Calculated properties

| crystal | space group | system | method | remark | result | measured |
|---|---|---|---|---|---|---|
| InAlPSb | Pmm2 | neutral Sb vacancy, 32-atom cell | DFT-PBEsol | - | computed widest gap near the Fermi level 0.392 eV; computed gap between filled and empty levels 0.000 eV | - |
| ZrSSe | P-3m1 | - | PBE+D3(BJ) | - | computed band gap 0.39 eV | band gap 1.46 eV (single crystal, n-type, approximate) |
| WFe2Al(110) slab | Fm-3m | 6.2 Å film | MACE-MPA-0 (machine-learned potential) | not the ground state | surface energy 2.30 J/m2 | - |
| Sr2HfTiO6 | I4/m | O-site N (6-fold site), 8.33% N | DFT-PBEsol | - | lattice constant a 5.601 Å; lattice constant c 8.120 Å; mean distance from the doped site to its 2 nearest neighbours 2.045 Å; change in volume per atom 0.984 % | - |
| SnSi5(100) slab | I-4m2 | 4.0 Å film, hydrogen-capped | DFT-PBEsol | - | computed smallest direct gap 1.431 eV | - |
| baddeleyite TiO2(010) slab | - | 4.9 Å film | RPBE | - | ionization energy 6.30 eV | TiO2 (anatase, I41/amd): ionisation energy 7.3 eV (valence band maximum relative to vacuum) |
| Li2TaNbO6 | R3 | - | SevenNet-l3i5 (machine-learned potential) | - | volume 11.0 Å³/atom | - |
| alpha-V2O5(010) slab | - | 11.6 Å film | PET-MAD-S 1.6 (machine-learned potential) | - | surface energy 0.72 J/m2 | - |
| Na2CdSnTe4 | I-42m | (100) surface, 4.1 Å film | HSE06@PBE | - | computed smallest direct gap 2.220 eV | - |
| Al2InGa5As8 | Cm | - | DFT (LDA) | - | hole mass (harmonic mean over directions) 0.106 m_e; energy of mixing from In3Ga5As8 and Al3Ga5As8 in the Cm structure 1.545 meV/atom | - |
| CaPbMo2O8 | I-4 | - | DFT-r2SCAN | - | lattice constant a 5.348 Å; lattice constant c 11.74 Å | - |
| Au2Ge2Te5(11-20) slab | P-3m1 | 6.3 Å film | DFT-PBE | - | surface energy 0.28 J/m2 | - |
| PbSnBr6 | R3 | - | HSEsol | - | computed band gap 2.41 eV | - |
| InGa4As5 | R3m | (11-20) surface, 6.1 Å film | PET-OMat-S (machine-learned potential) | - | surface energy 0.53 J/m2 | - |
| MgGeN2 | R-3m | - | DFT-PBE | doubtful: it includes the strain energy of another functional's geometry | energy of formation -0.32 eV/atom | - |
| Hf2ZrCN2(010) slab | Imm2 | 4.5 Å film | SevenNet-0 (machine-learned potential) | - | surface energy 1.30 J/m2 | - |
| LiZn | - | (001)-oriented film, about 7 Å thick, with Mg for the outermost Li | DFT (LDA) | - | computed band gap 0.00 eV | - |
| ordered Zr0.5Ti0.5Si2(001) slab | P2/c | 6.4 Å film | vdW-DF-C09 | - | work function 4.09 eV | - |
| InBP2 | - | (11-20) film, about 7 Å thick (on the ordered crystal's own axes) | DFT (LDA) | - | electron affinity 4.53 eV | - |
| PtNiSi2(110) slab | P4mm | 6.9 Å film | DFT-r2SCAN | - | surface energy 0.83 J/m2 | - |
| ordered Mg0.5Zn0.5O | P-4m2 | Mg-site Ag, 1 in 8 | DFT-PBEsol | - | computed widest gap near the Fermi level 0.994 eV; computed gap between filled and empty levels 0.145 eV | Mg0.5Zn0.5O (alloy, P63mc): band gap 4.5 eV (film) |
| B1 ZrC(001) slab | - | 14.0 Å film | rSCAN | - | work function 4.12 eV | ZrC (Fm-3m): work function 3.8 eV |
| BiSb3Se3Te3 | Cm | Sb-site Ti (site 1 of 3), 1 in 9 | PBE+D3(BJ) | doubtful: the moment doesn't fit the electron count, so bands are partly filled on this k-mesh | net spin moment of the cell 0.848 μB; largest spin moment on one atom 0.652 μB | - |
| 1T'-MoTe2 | - | - | PBE+D3(BJ) | - | energy of formation -0.25 eV/atom | formation enthalpy -84 kJ/mol (powder, 298.15 K, quoted from O'Hare and Hope) |